Simulation summary

Within r²SCAN+rVV10, Be2MnTe3 [Imm2, orthorhombic] is found to have a shear modulus of 27 GPa and a modulus of elasticity in tension of 70 GPa.
Hg(IO3)2 [P3, trigonal] was studied in r²SCAN+rVV10, where its magnetic moment equals 0.00 μ_B/atom.
La2Hf2O5S2 [I4/mmm, tetragonal] was studied in hybrid DFT (HSE06), where its calculated electronic band gap equals 3.28 eV.
Al2SnTe [I-42d, tetragonal] was studied in HSE06+D3, where its volume per atom equals 29.0 Å³/atom.
Within r²SCAN+rVV10, Au3SbS3 [R3c] is found to have a volume per atom of 22.0 Å³/atom.
As measured, BaSiO3 (P212121) has a formation enthalpy of -389.18 kcal/mol (298 K). Within DFT (r2SCAN), BaSiO3 [P-1, triclinic] is found to have an enthalpy of formation of -3.21 eV per atom.
Within DFT (r2SCAN), Ni4Be8Ge [I4/m, tetragonal] is found to have an enthalpy of formation of -0.26 eV per atom.
Pb2SnGeTe4 [Cm, monoclinic] was studied in r²SCAN+rVV10, where its calculated electronic band gap equals 0.66 eV.
Within r²SCAN+rVV10, Ca2ZrSnN4 [R-3m, rhombohedral] is found to have an enthalpy of formation of -1.27 eV per atom.
Mg6Cd2SeS7 [P3m1, trigonal] (temperature: 300) was studied in Boltzmann equation in r²SCAN, where its Tr(κL)/3 at 300 K from DFT (r2SCAN) and the Boltzmann transport equation equals 10.36 W/mK, its lattice thermal conductivity along the least conductive direction at 300 K (r2SCAN) equals 2.49 W/mK, its lattice thermal conductivity anisotropy κ_max/κ_min at 300 K (r2SCAN) equals 5.7, its mean relative phonon linewidth at 300 K (r2SCAN) equals 1.0 % and its fraction of the phonon thermal conductivity carried by interband tunneling at 300 K (r2SCAN BTE) equals 1.60 %.
Within Boltzmann equation in PET-OMat, on a structure that the potential relaxed and DFT didn't, BaCoO2 [P3121] (temperature: 300) is found to have an isotropic average of the lattice thermal conductivity κl at 300 K from MLP-based BTE calculations of 1.92 W/mK, a maximum directional lattice thermal conductivity κ_lat at T = 300 K (BTE with MLIP force constants) of 2.22 W/mK, a smallest principal value of the MLIP-based BTE lattice thermal conductivity tensor at 300 K of 1.76 W/mK, a κL anisotropy (max/min) at 300 K from the phonon BTE with an ML potential of 1.26, a mean phonon thermal conductivity κph at 300 K for isotopically pure material (Boltzmann transport, machine-learned force field) of 1.93 W/mK and a mean frequency-normalised phonon linewidth at 300 K from MLIP-based Boltzmann transport of 4.00 %.
In the lab, OsO2 (P42/mnm) shows a volume of 10.75 Å³/atom (diffraction). rutile OsO2 was studied in DFT (r2SCAN), where its volume per atom equals 10.6 Å³/atom.
CaTi3N4 [P6_3/mmc, hexagonal] was studied in DFT (r2SCAN), where its hyperbolic bandwidth equals 0.00 eV, its C* equals 11, its CIE 1976 lightness (L*) equals 59, its red–green coordinate a* equals 9, its color coordinate b* equals -6 and its minimum plasma energy over polarizations equals 2.18 eV.
WMoTe4 [P-6m2, hexagonal] was studied in hybrid DFT (HSE06), where its calculated electronic band gap equals 1.33 eV.
Within DFT (r2SCAN), Ti2CH2 [P3m1, trigonal] is found to have a ρph(300 K) along the best-conducting direction (r2SCAN, SOC-corrected where applicable) of 16.56 μΩ cm.
Within HSE06+D3, Si2As [R-3, rhombohedral] is found to have a calculated smallest direct band-gap energy Eg,dir of 0.16 eV, a D_calc of 3.60 g/cc and an E_hull (compound itself excluded from the hull) of 211 meV per atom.
RaZrSe3 [P6_3/mmc, hexagonal] was studied in r²SCAN with spin-orbit coupling, where its E_inv (r2SCAN, negative for inverted bands) equals -0.09 eV.
Within r²SCAN+rVV10, MoB2S4 [P-6m2] is found to have a D_calc of 3.75 g/cc, an E_hull (compound itself excluded from the hull) of 21 meV per atom and a cohesion energy of 5.10 eV per atom.
Ag2Al2Se3S [C2, monoclinic] was studied in hybrid DFT (HSE06), where its calculated smallest direct band-gap energy Eg,dir equals 2.50 eV.
V3NiB5 [Cmcm, orthorhombic] was studied in DFT (r2SCAN), where its shear modulus equals 219 GPa and its modulus of elasticity in tension equals 524 GPa.
Within r²SCAN+rVV10, Cs3Bi2Sb5 [P4_1, tetragonal] is found to have a magnetic moment of 0.00 μ_B/atom.
Cu3Co2ScO6 [P6_3/mcm, hexagonal] was studied in r²SCAN+U, where its maximum zone-center phonon frequency without the nonanalytic correction equals 741 cm-1, its ratio of strongest-line to total infrared intensity (I_max/I_tot) equals 53 %, its IIR of the most intense line equals 2946 km/mol per formula unit, its volume-normalized sum of all IR mode intensities equals 43.34 km/mol per Å³ and its ν (strongest IR line) equals 538 cm-1.
PbSnW2O8 [C2] was studied in r²SCAN+rVV10, where its calculated electronic band gap equals 2.78 eV.
SiP [P6_3/mmc, hexagonal] was studied in r²SCAN+rVV10, where its bulk elastic modulus equals 41 GPa.